Calculated properties

According to DFT (LDA), Rh4MnNb5 (space group P4/mmm) (remark: doubtful: it includes the strain energy of another functional's geometry) has a formation energy of -0.3 eV per atom.
At the r²SCAN+rVV10 level, BSe (space group P6_3/mmc) shows an average DOS within approximately ±0.2 eV of the Fermi level of 0.179 states/eV per atom, a mean carrier speed at the Fermi energy of 11.36 10⁵ m/s and a total-energy difference E − E_R-3m of 1273 meV/atom.
At the PET-OMat-S (machine-learned potential) level, Al2Ag5 (space group P-1) shows a formation energy of -0.1 eV per atom.
According to DFT-PBEsol, AgFr2Cl6 (space group Fm-3m) has a V/N of 30 A^3/atom.
According to optB88-vdW, SnPb4Se3Te2 (space group R-3m) has a computed band-gap energy of 0.4 eV.
According to r²SCAN+rVV10, Pb4SiC3 (space group P-6m2) has a V/N of 23 A^3/atom.
At the hybrid DFT (HSE06) level, Cu3AsS4 (space group P-43m) (+2% biaxial strain in the (111) plane, other dimensions held) shows a computed band-gap energy of 0.0 eV. As measured, unstrained Cu3AsS4 (Pmn21) has a band gap of 1.28 eV (powder, diffuse reflectance absorption edge).
At the DFT-PBEsol level, Ga5Ni2RuTi2 (space group P4/mmm) shows a formation energy of -0.4 eV per atom.
According to hybrid DFT (HSE06), CdCu2GeS3Te (space group Cm) has a V/N of 22 A^3/atom.
At the DFT (LDA) level, ordered InP0.6As0.4 (space group C2) (remark: doubtful: it includes the strain energy of another functional's geometry) shows a formation energy of -0.2 eV per atom.
At the DFT (LDA) level, Al2PN (space group Amm2) (remark: doubtful: it relaxed to a cell whose proportions differ from the given one's by over 8%) shows a V/N of 14 A^3/atom.
At the DFT-PBEsol level, Ti2Si2O7 (space group C2/m) (+2.25% uniaxial strain along [010], other dimensions held) shows a computed band-gap energy of 0.0 eV.
According to HSEsol, Ba8Cd3Cu3Zn2 (space group P1) has a computed band-gap energy of 0.0 eV.
At the DFT (r2SCAN) level, SnCd2S3 (space group Immm) shows a formation energy of -0.6 eV per atom.
At the HSEsol level, Ir3Fe2 (space group C2/m) (spins up-up-down) shows an average DOS within approximately ±0.4 eV of the Fermi level of 0.548 states/eV per atom, a spin polarisation near the Fermi level of -5.48 % and a largest on-site spin moment of 3.437 Bohr magnetons.
According to PET-OMAD-S (machine-learned potential), AlAuZnTe4 (space group I-4) has a min. optical phonon freq. at Γ (imag. as negative) of 44.11 cm^-1.